Computed values

half-Heusler LaPdBi by revPBE -> isotropic shear modulus 30.3 GPa, isotropic Young's modulus 78.7 GPa, isotropic Poisson's ratio 0.299, elastic constant C11 114 GPa, elastic constant C12 41.0 GPa, elastic constant C13 41.0 GPa; vs experiment: Young's modulus 83 GPa (half-Heusler, polycrystal, PEM)
gamma-Ge3N4 (Fd-3m) by PBEsol, Reuss's bound at 300 K, on the crystal relaxed again in that -> bulk modulus 224 GPa; vs experiment: bulk modulus 295 GPa (powder, high-pressure equation of state)
inverse spinel MgFe2O4 (#74), geometry optimized at the r²SCAN+U level by hybrid DFT (HSE06) -> calculated band gap 2.7 eV
Ag2WO4 (Pnn2), on the HSE06 structure by an optimally tuned hybrid with spin-orbit coupling -> calculated band gap 4.7 eV; vs experiment: optical gap 3.22 eV (at an unstated temperature, on a commercial sample)
monoclinic ZrO2 (P21/c) by rVV10, Reuss's bound, as under hydrostatic pressure -> bulk modulus 173 GPa; vs experiment: bulk modulus 210 GPa (ZrO2 type, 7-coordinated)
Ba5Ta4O15 (P-3m1) by optB86b-vdW -> lattice constant a 5.796 Å, lattice constant c 11.816 Å; vs experiment: a = 5.789, c = 11.82 Å (298 K, diffraction)
gamma-TiAl by r2SCAN+D3 -> elastic constant C33 191 GPa, elastic constant C44 132 GPa, elastic constant C66 49.8 GPa
rhombohedral S by B3LYP (remark: it relaxed far from the starting structure) -> lattice constant a 16.332 Å, lattice constant c 8.629 Å; vs experiment: a = 10.766, c = 4.225 Å (rhombohedral S6 (cyclo-S6), single crystal, 183 K, X-ray diffraction)
RbY(TeO3)2 (#62), structure relaxed at the r²SCAN level by HLE17 -> calculated least direct gap 3.88 eV
grossular (Ca3Al2Si3O12) by vdW-DF3-opt2 -> isotropic shear modulus 103 GPa, isotropic Young's modulus 255 GPa, isotropic Poisson's ratio 0.240, elastic constant C11 310 GPa, elastic constant C12 89.6 GPa, elastic constant C13 89.6 GPa; vs experiment: shear modulus 108.9 GPa (grossular, garnet, single crystal, 298 K, 99 mol% grossular), Poisson's ratio 0.234 (295 K, Voigt-Reuss-Hill average of measured elastic constants), C11 318.9 GPa (grossular garnet, single crystal, 300 K), C12 91.2 GPa (grossular, garnet, single crystal, 298 K, 99 mol% grossular)
chromium chloride CrCl2 (#58) by r2SCAN0 -> calculated least direct gap 4.93 eV
cadmium rhenium oxide Cd2Re2O7 (#227) by r2SCAN, corrected for spin-orbit coupling -> calculated band gap 0.0 eV; vs experiment: band gap 0 eV (pyrochlore, a metal, no gap)